LaAu₄Al₃ [#123] was studied in PBEsol, where its V/N equals 19.6 Å3/atom.
Within PET-MAD-S 1.6 (machine-learned potential), SrCu₂O₃ [#59] (pressurized to 10 GPa) is found to have a V/N of 12.0 Å3/atom.
InAl₅P₂As₄ [#8] was studied in r²SCAN-L, where its directionally averaged hole effective mass (harmonic mean) equals 0.305 m_e.
Within r2SCAN, Zr₃IrCoNiAl₃ [#190] is found to have a formation enthalpy of -0.76 eV/atom.
ordered LiTa₀.₇₅Nb₀.₂₅O₃ [#229] was studied in PBEsol (remark: doubtful), where its directionally averaged hole effective mass (harmonic mean) equals 1.626 m_e.
Within PBEsol, ordered BaZr₀.₇₅Ti₀.₂₅O₃ [#123] (pressurized to 6 GPa) is found to have a calculated E_gap of 1.91 eV.
Within HSE06+D3, rhombohedral bismuth selenide [#166] is found to have a V/N of 29.1 Å3/atom. Measurements on Bi2Se3 (R-3m) find a volume of 28.38 Å³/atom (diffraction).
MnZnS₂ [#156] (opposite spins on successive (101̄1) layers) was studied in HSE06, where its calculated E_gap equals 3.19 eV.
Within r2SCAN, Sc₂ZnS [#63] is found to have a ρ of 4.189 g/cc, a mean nearest-neighbour (NN) spacing of 2.550 Å, a unit-cell parameter a of 3.715 Å, a length of lattice vector b of 20.92 Å, a unit-cell edge length c of 3.823 Å and an average nearest-neighbor distance at the 9-coordinate Zn site of 2.786 Å.
Within r2SCAN, Sr₂TeSeV₄O₁₆ [#12] (pressurized to 4.5 GPa) is found to have a longest O bond length in the first coordination shell of 1.750 Å and a (V − V0)/V0 of -9.307 %.
SrAg₂C₂O₆ [#147] was studied in r²SCAN+rVV10 (remark: doubtful), where its directionally averaged hole effective mass (harmonic mean) equals 2.543 m_e.
Within LDA, V₃Mo₃Ge₂ [#25] (keeping the V₃Cr₃Ge₂ lattice) is found to have a density of states N(E) averaged over approximately EF ± 0.2 eV of 0.353 states/eV per atom.
Within LDA, sulfur [#139] is found to have a density of states N(E) averaged over approximately EF ± 0.2 eV of 0.297 states/eV per atom and an average vF of 9.480 10⁵ m/s.
Within SevenNet-l3i5 (machine-learned potential), IrIn₂BiO₈ [#65] is found to have a bulk modulus B of 157 GPa.
Zr₂Ru₃Ni [#166] was studied in BEEF-vdW, where its V/N equals 16.1 Å3/atom.
Within r2SCAN, Cs5CoSO2 [P4/mmm] is found to have a calculated E_gap of 0.62 eV.
BeHg₄Se₅ [#82] was studied in r2SCAN (remark: doubtful: the gap is so narrow that the bands may be crossed or inverted), where its calculated minimum direct energy gap equals 0.108 eV.
Within HSE06, ordered Ba₁.₅Sr₀.₅MgSi₂O₇ [#8] ([010] axis strained uniaxially by +1%) is found to have a calculated minimum direct energy gap of 6.383 eV, an energy difference ΔE with respect to the unstrained lattice of 0.545 meV per atom and a σ_uniaxial (tensile > 0) of 1.331 GPa.
ordered Zr₀.₅Ti₀.₅PdSi [#160] was studied in r2SCAN, where its ΘD (elastic) equals 398.9 K.
A 2D sheet of ordered Sn₀.₅Ge₀.₅Sb₂Se₄ was studied in PBEsol (remark: doubtful), where its WF equals 5.41 eV.
titanium digermanide [#139] (keeping the WGe₂ lattice) was studied in WC, where its density of states N(E) averaged over approximately EF ± 0.2 eV equals 0.868 states/eV per atom and its average vF equals 4.366 10⁵ m/s.
ordered TaSnS₃Te₀.₅Se₀.₅ [#8] was studied in PET-OMAD-S (machine-learned potential), where its shear modulus (VRH average) equals 17.80 GPa, its polycrystalline Young's modulus (Hill) equals 41.75 GPa, its Poisson's ratio from the Hill-averaged bulk and shear moduli equals 0.173, its longitudinal wave velocity of the polycrystalline aggregate equals 2.787 km s⁻¹, its polycrystalline transverse sound velocity equals 1.752 km s⁻¹ and its ΘD (elastic) equals 199.6 K.
Within MS-PBEl, WNi₅PtCu₅ [#8] (pressurized to 10 GPa) is found to have a density of states N(E) averaged over approximately EF ± 0.4 eV of 0.585 states/eV per atom.
C10H4Br2N4S4 [P21/c] was studied in rVV10, where its calculated E_gap equals 1.16 eV.
Within PET-OMAD-S (machine-learned potential), In₄AlN₃As₂ [#8] is found to have a ΘD (elastic) of 306.4 K.
Mn2Zr2CSi2 [I4/mmm] was studied in PBEsol, where its polycrystalline transverse sound velocity equals 4.348 km s⁻¹ and its ΘD (elastic) equals 601.7 K.
Within PBEsol, cobalt digermanide [#12] (+1% isotropic strain within the (001) plane) is found to have a density of states N(E) averaged over approximately EF ± 0.2 eV of 0.495 states/eV per atom, an energy difference ΔE with respect to the unstrained lattice of 2.114 meV per atom and a direction-averaged in-plane stress σip (positive for tension) of 2.277 GPa.
CeMnFeGe2 [I-4m2] was studied in r2SCAN (remark: doubtful: the average over energy may be far from the value at the Fermi level itself, and can even change the other way), where its density of states N(E) averaged over approximately EF ± 0.2 eV equals 1.072 states/eV per atom and its spin polarization near the Fermi level equals -17.49 %.
Co₃CuAl₃ [#160] was studied in LDA (remark: doubtful: it includes the strain energy of another functional's geometry), where its formation enthalpy equals -0.07 eV/atom.
alpha-tungsten trioxide [#130] ([100] axis strained uniaxially by +2.4%) was studied in HSE06, where its calculated minimum direct energy gap equals 1.642 eV. In experiments on unstrained WO3 (P21/c), the smallest direct gap is 3.5 eV (direct optical gap, photoelectrochemical).
Within r2SCAN, SrNbO3 [Pm-3m] (on the lattice of SrRuO3) is found to have a density of states N(E) averaged over approximately EF ± 0.2 eV of 0.220 states/eV per atom.
Within evGW0@r²SCAN, GaAlBSb3 [Cm] (P1 order with 57% unlike pairs) is found to have a calculated E_gap of 0.87 eV.